Benchmark for YbPt2 (Fd-3m)

Volume: calculated: r²SCAN+D4 18.25 Å³/atom; r²SCAN-L 18.53 Å³/atom; PBEsol 17.72 Å³/atom; PET-OMat-S (machine-learned potential) 18.48 Å³/atom; r²SCAN 18.41 Å³/atom | expt.: 16.75 Å³/atom (diffraction); 17.90 Å³/atom (diffraction)
Lattice constant a: calculated: r²SCAN 7.576 Å | expt.: 7.546 Å (MgCu2 type (C15)); 7.381 Å (diffraction)